DFT results

Calculations on wurtzite manganese monoxide with r2SCAN+U, at 300 K with vibrations yield a volume at 300 K with vibrations by r2SCAN+U of 13.36 Å³ per atom. Measurements on it find a volume of 13.26 Å³/atom (diffraction).